formula	space group	system	method	remark	result	experiment
MnCo5As	P4/mmm	-	r2SCAN	doubtful: it relaxed to a cell whose proportions differ from the given one's by over 8%	mean atomic volume 12.7 Å^3/atom	-
Zr2Ti2PbAs	I4mm	lattice parameters set to Zr2Ti2PbSb values	r2SCAN	-	average nearest-neighbour interatomic distance 2.839 Å; average nearest-neighbor distance at the 9-coordinate As site 2.843 Å	-
LaPdGe2Si	I4mm	-1% equibiaxial strain in (100)	r2SCAN	-	lowest Γ-point phonon frequency excluding acoustic modes (imaginary reported as negative) 93.61 cm^-1	-
Cs2H2SSe	Pm	-	HSE06	-	calculated band-gap energy 3.89 eV	-
RhCuTe4	P2/m	uniaxial strain ∥ [100]: -1.6%	rev-vdW-DF2	-	electronic DOS in a window of about ±0.2 eV centered on the Fermi energy 0.321 states/eV per atom	-
InSi	Cmcm	-	PBEsol	-	electronic DOS in a window of about ±0.2 eV centered on the Fermi energy 0.427 states/eV per atom	-
La2ZrScGe2	Immm	at a pressure of 2 GPa	r2SCAN	-	lattice parameter a 4.300 Å; unit-cell edge length b 4.318 Å; lattice constant c 16.17 Å; theoretical density 6.188 g/cc; average nearest-neighbour interatomic distance 2.988 Å; shortest bond length from Ge to its first coordination sphere 2.884 Å	-
TlNbO4	P2/c	-	HSE06+BSE	-	BSE refractive index at 589 nm 2.564	-
anatase HfO2	-	uniaxial strain ∥ [001]: +1%	BEEF-vdW	-	energy relative to the unstrained structure 0.535 meV atom⁻¹; uniaxial tensile stress (negative in compression) 1.356 GPa	-
Sn2SiS2Se4	P3m1	-	rVV10	-	mean atomic volume 24.3 Å^3/atom	-
ZrHfO4	I4_1/a	-	PBEsol	-	mean atomic volume 11.0 Å^3/atom	-
LuFCl2	C2/c	at a pressure of 4 GPa	r2SCAN	-	mean atomic volume 18.5 Å^3/atom	-
wurtzite SiGe	P63mc	-	HSE06	-	calculated smallest direct gap 1.144 eV	-
MgAl2ZrO6	P-3m1	-	B1WC	-	calculated band-gap energy 3.12 eV	-
SnS2	Fd-3m	uniaxial strain ∥ [001]: -1.2%	HSE06	without LO-TO splitting	highest Γ-point phonon frequency 328 cm^-1	unstrained SnS2 (P-3m1): highest zone-centre phonon 339 cm⁻¹ (single crystal, room-temperature far-infrared reflectivity)
Ce2O2Se	P-3m1	-	PBEsol	-	theoretical density 6.993 g/cc; average nearest-neighbour interatomic distance 2.470 Å; lattice parameter a 3.936 Å; lattice constant c 6.924 Å; average nearest-neighbor distance at the 4-coordinate Ce site 2.344 Å	-
VNi2	Immm	on the lattice of MoNi2	vdW-DF-C09	-	calculated band-gap energy 0.00 eV	-
TiAu2Cu	P4/mmm	-	r2SCAN	-	mean atomic volume 15.7 Å^3/atom	-
ScVN2	R-3m	-	PBEsol	-	ΔH_f -1.64 eV atom⁻¹	-
Cd5HgSe4Te2	P3m1	uniaxial strain ∥ [11-20]: +1.5%	Stillinger-Weber (force field)	-	mean atomic volume 29.9 Å^3/atom	-
Ag3TaSSe3	R3m	-	rSCAN	-	calculated band-gap energy 1.83 eV	-
SrPb2Te3	P-3m1	-	r2SCAN	-	theoretical density 6.801 g/cc; average nearest-neighbour interatomic distance 3.293 Å; lattice parameter a 4.667 Å; lattice constant c 11.45 Å; average nearest-neighbor distance at the 6-coordinate Pb site 3.285 Å	-
CaMnSi2O6	R-3	uniaxial strain ∥ [11-20]: -2%	rigid-ion Morse (force field)	-	lowest Γ-point phonon frequency excluding acoustic modes (imaginary reported as negative) 92.35 cm^-1	-
MgCd2Zn2O5	Imm2	-	WC	-	ΔH_f -1.54 eV atom⁻¹	-